Computed values

Within r2SCAN with spin–orbit coupling, Ba2SeCl2 [P-3m1, no. 164] is found to have a r2SCAN gap with the coupling of 3.63 eV.

C21H13NOS2 [P-1] was studied in r2SCAN with spin–orbit coupling, where its r2SCAN gap with the coupling equals 1.44 eV.

C3H4BrCdN3S [P21/c, no. 14] was studied in r2SCAN with spin–orbit coupling, where its r2SCAN gap with the coupling equals 3.81 eV.

Within r2SCAN with spin–orbit coupling, KHg2AlS4 [I222] is found to have a r2SCAN gap with the coupling of 1.82 eV.

In the lab, MgSiN2 (wurtzite-type superstructure, orthorhombic, Pna21) shows a band gap of 5.6 eV (powder, X-ray absorption and emission spectroscopy). chalcopyrite magnesium silicon nitride [I-42d, no. 122] was studied in r2SCAN with spin–orbit coupling, where its r2SCAN gap with the coupling equals 4.05 eV.

CsBr3 (cesium tribromide) [Pnma, no. 62] was studied in r2SCAN with spin–orbit coupling, where its r2SCAN gap with the coupling equals 2.36 eV.

C9H9BrO [P21/c, no. 14] was studied in r2SCAN with spin–orbit coupling, where its r2SCAN gap with the coupling equals 4.20 eV.

In the lab, BaMoO4 (scheelite, I41/a) shows an optical gap of 4.47 eV (powder, ball-milled 30 min at 850 rpm, crystallite size 27 nm, UV-Vis absorption). BaMoO4 (barium molybdate) [C2/m, no. 12] was studied in r2SCAN with spin–orbit coupling, where its r2SCAN gap with the coupling equals 4.29 eV.

Within r2SCAN with spin–orbit coupling, C10H4F4O2 [P-1] is found to have a r2SCAN gap with the coupling of 4.04 eV.

C14H16CdN2O6 [P21/c] was studied in r2SCAN with spin–orbit coupling, where its r2SCAN gap with the coupling equals 3.72 eV.

As measured, Sr2SiS4 (monoclinic P21/m) has a band gap of 4.35 eV (powder, diffuse reflectance). Sr2SiS4 [Pnma, no. 62] was studied in r2SCAN with spin–orbit coupling, where its r2SCAN gap with the coupling equals 3.47 eV.

Within r2SCAN with spin–orbit coupling, CsLiPbBr4 [P21/m] is found to have a r2SCAN gap with the coupling of 3.17 eV.

CsTa(PO4)2 [C2/m, no. 12] was studied in r2SCAN with spin–orbit coupling, where its r2SCAN gap with the coupling equals 3.90 eV.

LaNb7O19 [P321, no. 150] was studied in r2SCAN with spin–orbit coupling, where its r2SCAN gap with the coupling equals 2.60 eV.

AgTa(PO4)2 [C2/m, no. 12] was studied in r2SCAN with spin–orbit coupling, where its r2SCAN gap with the coupling equals 2.56 eV.

Within r2SCAN with spin–orbit coupling, GaBr (gallium(I) bromide) [C2/m, no. 12] is found to have a r2SCAN gap with the coupling of 0.72 eV.